Y₄Bi₂NbSbSe₁₄ (C2/m) | SevenNet-0 (machine-learned potential) | mean atomic volume 28 Å3/atom
CrMoN2 (Cm) | DFT (PBEsol) | mean atomic volume 9 Å3/atom
Mg3Zn5O8 (P3m1), P3m1 order with 12% unlike pairs | rigid-ion Morse (force field) | mean atomic volume 12 Å3/atom
Al2GeSiO7 (Cm) | rigid-ion Morse (force field) | mean atomic volume 10 Å3/atom
PtPb₄ (Ccce) | DFT-LDA | mean atomic volume 26 Å3/atom; vs measured: PtPb4 (P4/nbm): volume 26.55 Å³/atom (diffraction)
BiSb3Se2Te4 (Cm), +1.5% uniaxial strain along [010] | PBE+D3(BJ) | mean atomic volume 30 Å3/atom
HfZrC₂ (Cm) | r2SCAN meta-GGA | mean atomic volume 13 Å3/atom
NiAs-type PtBi (P63/mmc) | MS2 | mean atomic volume 22 Å3/atom; vs measured: volume 22.13 Å³/atom (diffraction)